Calculated properties

Q: What does rVV10 give for RuIr2Si6 (ruthenium iridium silicide) (I4/mmm)?
A: The theoretical band gap is 0.00 eV.

Q: What does RPBE give for the (11-20) surface of SnSiC2 (P63mc) (film thickness 6.7 Å)?
A: The theoretical min. direct gap is 0.731 eV.

Task: estimate the PBEsol result for HfZr3 (P63/mmc).
Answer: lattice constant a 6.354 Å, c lattice constant 5.090 Å, ρ_calc 8.438 g/cc, mean NN distance 3.134 Å and smallest interatomic separation 3.134 Å

Task: estimate the PBE result for NiCoGeSi (P21/m).
Answer: D(E) averaged from about 0.2 eV below to about 0.2 eV above EF 0.379 states/eV per atom

Q: What does LDA give for the (110) surface of GaAs (gallium arsenide) (film thickness 8.0 Å)?
A: The ionization potential is 5.10 eV.
In the lab, it shows an ionisation energy of 5.5 eV (zinc blende, single crystal, (110) face, cleaved in UHV).

Q: What does MACE-MPA-0 (machine-learned potential) give for TiMoN2 (titanium molybdenum nitride) (P-6m2)?
A: The lowest optical phonon frequency at Γ (imaginary shown as negative) is 202.8 1/cm.

Q: What does PBEsol give for the (010) surface of orthorhombic CuSe2 (film thickness 18.7 Å) (remark: doubtful: it includes the strain energy of another functional's geometry)?
A: The surface energy per unit area is 0.32 J/m^2.

Q: What does HSE06 give for a sheet of SiS2 (P21/c) (3 layers)?
A: The conduction band minimum below the vacuum level is 2.99 eV.

Q: What does PBE give for neutral Va_{S} in Cd2SSe (P-4m2) (+3% biaxial (001) strain, 32-atom supercell, elemental reference states) (remark: doubtful: it includes the strain energy of another functional's geometry)?
A: The E_f is 2.33 eV.

Task: estimate the PBE result for the (0001) surface of quartz (SiO2) (P3121) (film thickness 5.5 Å).
Answer: conduction band minimum below the vacuum level 4.65 eV
As measured, SiO2 (amorphous) has an electron affinity of 0.9 eV (298 K).

Task: estimate the r2SCAN result for HgIrO3 (mercury iridium oxide) (Cmcm) (remark: doubtful).
Answer: D(E) averaged from about 0.4 eV below to about 0.4 eV above EF 0.597 states/eV per atom

Task: estimate the AM05 result for the (001) surface of intermetallic FeCo3 (C2/c) (film thickness 6.1 Å).
Answer: D(E) averaged from about 0.2 eV below to about 0.2 eV above EF 1.015 states/eV per atom, spin polarisation near the Fermi level -48.04 % and maximum spin magnetic moment on a single atom 2.697 μ_B

Task: estimate the HSE06@PBE result for Sb substituting for As in CuAu-ordered Ga2PAs (P-4m2) (1 in 8).
Answer: theoretical width of the largest electronic gap close to EF 1.625 eV and theoretical electronic gap between occupied and empty levels 1.625 eV
Measurements on undoped Ga2PAs (alloy, F-43m) find a band gap of 2.0 eV (300 K).

Q: What does rev-vdW-DF2 give for neutral Va_{Se} (site 1 of 2) in Hf2SSe2Te (Pm) (simulation box of 24 atoms)?
A: The D(E) averaged from about 0.4 eV below to about 0.4 eV above EF is 0.323 states/eV per atom.

Task: estimate the revPBE result for a (001)-oriented film of intermetallic AuGa (~10 Å thick, outermost Ga replaced by Sn) (remark: doubtful).
Answer: D(E) averaged from about 0.2 eV below to about 0.2 eV above EF 0.351 states/eV per atom

Task: estimate the PBE+D3(BJ) result for an atomically thin sheet of InGaSe2 (indium gallium selenide) (P3m1) (2-layer slab).
Answer: conduction band minimum below the vacuum level 4.61 eV